hybrid DFT (HSE06) gives tetragonal KAg₂PS₄ (space group I-42m, No. 121) a theoretical band gap of 2.40 eV. As measured, it has a band gap of 2.92 eV (powder, optical absorption edge).

HSE06+D3 gives rock-salt rubidium fluoride an elastic constant C33 of 70.6 GPa, an elastic constant C44 of 9.6 GPa and an elastic constant C66 of 9.6 GPa. As measured, it has a C44 of 9.25 GPa (NaCl structure, single crystal, 298 K, adiabatic, ultrasonic).

r²SCAN+D4 predicts that zinc-blende InSb (space group F-43m) has a longitudinal speed of sound of 3.65 km/s, a transverse speed of sound of 2.00 km/s and a Debye temperature of 202 K. As measured, it has a longitudinal speed of sound of 3.4 km/s, a transverse speed of sound of 1.91 km/s (293 K) and a Debye temperature of 203 K (zincblende, 300 K).

MS2 gives zinc-blende ZnS (space group F-43m) a longitudinal speed of sound of 5.52 km/s, a transverse speed of sound of 2.91 km/s and a Debye temperature of 355 K. When ZnS (F-43m) is measured, the longitudinal speed of sound is 5.36 km/s (sphalerite), the transverse speed of sound is 2.78 km/s (from the shear modulus and density) and the Debye temperature is 315 K (cubic, 300 K).

BEEF-vdW predicts that zinc-blende boron phosphide (space group F-43m, No. 216) has a lattice constant a of 4.548 Å. As measured, it has a = 4.534 Å (zinc blende, single crystal, X-ray diffraction).

hybrid DFT (HSE06) predicts that perovskite potassium nickel trifluoride has an energy of formation of -2.70 eV per atom.

SCAN predicts that hexagonal perovskite Ba₅Nb₄O₁₅ has a lattice constant a of 5.804 Å and a lattice constant c of 11.794 Å. In the lab, it shows a = 5.795, c = 11.788 Å (298 K, diffraction).

DFT (r2SCAN) gives cubic Li₂ZnGe (space group F-43m, No. 216) a volume of 14.2 Å³ per atom. In experiments on it, the volume is 14.28 Å³/atom (diffraction).

optB86b-vdW gives orthorhombic palladium diselenide (space group Pbca, No. 61) an energy of formation of -0.27 eV per atom.

DD-r²SCANH with spin-orbit coupling predicts that cubic Cs₂NaBiCl₆ (cesium sodium bismuth chloride) (space group Fm-3m, No. 225) (geometry: r2SCAN-rVV10) has a theoretical band gap of 5.17 eV. In experiments on it, the optical gap is 3.42 eV (UV-vis absorption).

hybrid DFT (HSE06) gives CsYTe3O8 (space group R-3) (on the r2SCAN structure) a theoretical band gap of 4.67 eV.

r²SCANh predicts that trigonal PtSe₂ (platinum diselenide) (space group P-3m1, No. 164) has a volume of 23.4 Å³ per atom. In experiments on it, the volume is 20.18 Å³/atom (diffraction).

DFT (r2SCAN) gives tetragonal Cu₂CoSnS₄ (copper cobalt tin sulfide) (space group I-42m, No. 121) a lattice constant a of 5.382 Å and a lattice constant c of 10.712 Å. Experimentally, it has a = 5.402 Å (tetragonal).

r²SCANh gives rhombohedral potassium iodate (space group R3m, No. 160) a volume of 17.8 Å³ per atom. Experiment gives KIO3 (P1) a volume of 17.76 Å³/atom (diffraction).

DFT (PBEsol) predicts that tetragonal HgIn₂Se₄ (mercury indium selenide) (space group I-4, No. 82) has a volume of 28.2 Å³ per atom. Experiment gives HgIn2Se4 (I-4) a volume of 28.00 Å³/atom (diffraction).

DFT (PBEsol) predicts that geikielite (magnesium titanate) has an elastic constant C33 of 267 GPa, an elastic constant C44 of 80.1 GPa and an elastic constant C66 of 92.8 GPa.

PBE0 gives trigonal CsTa₃O₆(SeO₃)₂ (space group P-3m1, No. 164) a lattice constant a of 5.541 Å and a lattice constant c of 10.862 Å. Measurements on it find a = 5.515, c = 10.571 Å (293 K, diffraction).

vdW-DF-cx predicts that monoclinic CuHg(SeO₃)₂ (space group P2₁/c, No. 14) has an energy of formation of -0.69 eV per atom.

HSEsol predicts that orthorhombic strontium bismuth niobate has a volume of 13.5 Å³ per atom. When SrBi2Nb2O9 (Cmc21) is measured, the volume is 13.53 Å³/atom (diffraction).

rev-vdW-DF2 gives wurtzite CdSe (space group P63mc) a volume of 29.0 Å³ per atom. As measured, it has a volume of 28.05 Å³/atom (diffraction).

BLYP predicts that perovskite rubidium cobalt fluoride (remark: without LO-TO splitting) has a top optical phonon of 311 cm⁻¹. In experiments on it, the highest zone-centre phonon is 372.6 cm⁻¹ (infrared reflectivity fit).

DFT (PBEsol) gives fluorite-type terbium dioxide (4f electrons not frozen in the core) an energy of formation of -3.20 eV per atom. In the lab, it shows a formation enthalpy of -972 kJ/mol (fluorite).

r²SCAN0 gives alpha-BaZn₂As₂ (space group Pnma, No. 62) (at the r²SCAN equilibrium geometry) a theoretical band gap of 1.59 eV. In the lab, BaZn2As2 (tetragonal ThCr2Si2-type (beta), I4/mmm) shows a band gap of 0.23 eV (ceramic, four-probe dc conductivity).

DFT (LDA) gives L21 Cu₂NiSn a net moment of 0.00 μB per atom.

DFT (PBE) gives IrO2 (space group P42/mnm) a net moment of 0.00 μB per atom.

vdW-DF2 gives galena (lead sulfide) (remark: negative for an imaginary frequency, though too near zero to be told from a real one; without LO-TO splitting) a top optical phonon of -19 cm⁻¹. Experimentally, it has a highest zone-centre phonon of 65.04 cm⁻¹ (300 K, zone-centre TO phonon).

hybrid DFT (HSE06) predicts that cubic GdB₆ (gadolinium hexaboride) (space group Pm-3m, No. 221) has a theoretical band gap of 0.00 eV.

DFT (LDA) predicts that A15 Mo₃Ga has an energy of formation of -0.21 eV per atom. Experiment gives it a formation enthalpy of -66.4 kJ/mol, or -0.172 eV/atom (powder, high-temperature direct synthesis calorimetry).

revPBE predicts that lanthanum zirconate pyrochlore has an energy of formation of -3.34 eV per atom. As measured, La2Zr2O7 (Fd-3m) has a formation enthalpy of -4102 kJ/mol (powder, 298 K, high-temperature oxide melt drop solution calorimetry).

DFT (r2SCAN) predicts that LiLuF4 (space group I41/a) has an elastic constant C33 of 186 GPa, an elastic constant C44 of 43.9 GPa and an elastic constant C66 of 24.7 GPa.

DFT (r2SCAN) predicts that akermanite dicalcium magnesium disilicate has an energy of formation of -3.22 eV per atom. When it is measured, the formation enthalpy is -3877.2 kJ/mol (akermanite, 298 K).

PBE0 gives orthorhombic Ba₂In₂Se₅ (space group Pbca, No. 61) an energy of formation of -1.48 eV per atom.